Y2Ru3Pt (space group R-3m); PBEsol; mass per unit volume: 10.72 g cm⁻³; nearest-neighbor distance averaged over all atoms: 2.769 Å; lattice parameter a: 5.197 Å; c-axis length: 13.43 Å; ⟨d_NN⟩ (Y site, 16-fold coordination): 3.139 Å
lanthanum zinc titanate (La2ZnTiO6) (space group R-3); r2SCAN; mass per unit volume: 6.584 g cm⁻³; nearest-neighbor distance averaged over all atoms: 2.054 Å; lattice parameter a: 5.623 Å; c-axis length: 13.46 Å; ⟨d_NN⟩ (Ti site, 6-fold coordination): 1.954 Å
NbZnI4 (space group C2/m); r2SCAN+D3(BJ); mass per unit volume: 5.815 g cm⁻³; nearest-neighbor distance averaged over all atoms: 2.826 Å; lattice parameter a: 14.90 Å; cell parameter along the b axis: 3.849 Å; c-axis length: 7.386 Å; angle between the a and c axes of the conventional cell: 116.2 degrees
Mo2RuCu (space group Cmmm); r2SCAN; mass per unit volume: 10.51 g cm⁻³; nearest-neighbor distance averaged over all atoms: 2.671 Å; lattice parameter a: 5.342 Å; cell parameter along the b axis: 7.747 Å; c-axis length: 2.722 Å; ⟨d_NN⟩ (Mo site, 12-fold coordination): 2.711 Å
Ga2PBi (space group I-42d); HSE06; mass per unit volume: 6.202 g cm⁻³; nearest-neighbor distance averaged over all atoms: 2.476 Å; lattice parameter a: 5.908 Å; c-axis length: 11.64 Å; average distance between Ga and its 2 nearest neighbours: 2.396 Å
Na2KPdCl5F (space group Cm); r2SCAN; mass per unit volume: 2.692 g cm⁻³; nearest-neighbor distance averaged over all atoms: 2.353 Å; lattice parameter a: 8.628 Å; cell parameter along the b axis: 10.44 Å; c-axis length: 5.805 Å; angle between the a and c axes of the conventional cell: 113.8 degrees
ScYN2 (space group P2/m); r2SCAN; mass per unit volume: 5.132 g cm⁻³; nearest-neighbor distance averaged over all atoms: 2.308 Å; lattice parameter a: 5.782 Å; cell parameter along the b axis: 3.332 Å; c-axis length: 8.156 Å; angle between the a and c axes of the conventional cell: 90.04 degrees
Ag2ZnSiSTe3 (space group Cm); r2SCAN; mass per unit volume: 5.489 g cm⁻³; nearest-neighbor distance averaged over all atoms: 2.431 Å; lattice parameter a: 8.204 Å; cell parameter along the b axis: 8.416 Å; c-axis length: 7.514 Å; angle between the a and c axes of the conventional cell: 122.4 degrees
ScTi5Ru2Al4 (space group I4mm); r2SCAN; mass per unit volume: 5.204 g cm⁻³; nearest-neighbor distance averaged over all atoms: 2.706 Å; lattice parameter a: 4.501 Å; c-axis length: 18.73 Å; average distance between Sc and its 14 nearest neighbours: 2.936 Å; average distance between Ti and its 14 nearest neighbours: 2.918 Å
Mo2SnS2Se4 (space group P3m1); r2SCAN+rVV10; mass per unit volume: 5.809 g cm⁻³; nearest-neighbor distance averaged over all atoms: 2.549 Å; lattice parameter a: 3.401 Å; c-axis length: 19.71 Å; ⟨d_NN⟩ (Sn site, 6-fold coordination): 2.549 Å
2H-CuAlO2 (space group P63/mmc); r2SCAN; mass per unit volume: 5.138 g cm⁻³; nearest-neighbor distance averaged over all atoms: 1.875 Å; lattice parameter a: 2.843 Å; c-axis length: 11.32 Å; average distance between Cu and its 2 nearest neighbours: 1.866 Å [experiment: a = 2.858, c = 11.293 Å (diffraction); CuAlO2 (rhombohedral, R-3m): density 5.104 g/cm³ (X-ray)]
fluorite-type stannic oxide; HSE06; mass per unit volume: 7.785 g cm⁻³; nearest-neighbor distance averaged over all atoms: 2.186 Å; lattice parameter a: 5.047 Å; minimum distance from Sn to any other atom: 2.186 Å [experiment: SnO2 (tetragonal, hexagonal or orthorhombic): density 6.95 g/cm³]
WFe2ScN (space group P4/mmm); r2SCAN; mass per unit volume: 9.056 g cm⁻³; nearest-neighbor distance averaged over all atoms: 2.172 Å; lattice parameter a: 3.999 Å; c-axis length: 4.064 Å; ⟨d_NN⟩ (W site, 2-fold coordination): 2.032 Å
Sr2Fe2OS2Cl2 (space group I4/mmm); r2SCAN; mass per unit volume: 4.173 g cm⁻³; nearest-neighbor distance averaged over all atoms: 2.569 Å; lattice parameter a: 4.236 Å; c-axis length: 19.42 Å; ⟨d_NN⟩ (Cl site, 4-fold coordination): 2.860 Å
CO2 (space group Ibam); PBEsol; mass per unit volume: 3.111 g cm⁻³; nearest-neighbor distance averaged over all atoms: 1.374 Å; lattice parameter a: 4.136 Å; cell parameter along the b axis: 9.069 Å; c-axis length: 7.516 Å; ⟨d_NN⟩ (C site, 4-fold coordination): 1.390 Å [experiment: CO2 (solid, Pa-3): density 1.594 g/cm³ (173 K)]
Ga3AlSb3N (space group Pmm2); r2SCAN; mass per unit volume: 5.548 g cm⁻³; nearest-neighbor distance averaged over all atoms: 2.307 Å; lattice parameter a: 3.973 Å; cell parameter along the b axis: 8.272 Å; c-axis length: 5.605 Å; ⟨d_NN⟩ (Sb site, 4-fold coordination): 2.634 Å